Task: estimate the PET-OMat-S (machine-learned potential) result for LaPd2Cd (R-3m) (remark: without LO-TO splitting).
Answer: highest zone-center phonon 163 cm-1

Task: estimate the DFT-r2SCAN result for KInSe (Cmcm) (remark: without LO-TO splitting).
Answer: highest zone-center phonon 189 cm-1

Task: estimate the DFT-PBEsol result for GaAl3N3As (Pm) (-0.8% uniaxial strain along [100]) (remark: without LO-TO splitting).
Answer: highest zone-center phonon 711 cm-1

Task: estimate the r2SCAN+D4 result for 2H-SiC (P63mc) (+1.5% shear strain between [1-100] and [11-20]) (remark: without LO-TO splitting).
Answer: highest zone-center phonon 852 cm-1
Experimentally, unstrained SiC (3C (zinc blende), F-43m) has a highest zone-centre phonon of 797.5 cm⁻¹ (292 K, FTIR reflectance).

Task: estimate the DFT-HSE06 result for MoNi2Al (P4/mmm) (remark: without LO-TO splitting).
Answer: highest zone-center phonon 333 cm-1

Q: What does HISS+SOC give for AgHg2GaS4 (I-42m) (+2% biaxial strain in the (001) plane, other dimensions held) (remark: without LO-TO splitting)?
A: The highest zone-center phonon is 337 cm-1.

Task: estimate the DFT-r2SCAN result for KSc2NbO6 (C2/m) (remark: without LO-TO splitting).
Answer: highest zone-center phonon 803 cm-1

Q: What does DFT-r2SCAN give for scheelite-type ZrSiO4 (+2.4% biaxial strain in the (001) plane) (remark: without LO-TO splitting)?
A: The highest zone-center phonon is 845 cm-1.
As measured, unstrained ZrSiO4 (I41/a) has a highest zone-centre phonon of 887 cm⁻¹ (298 K, Raman).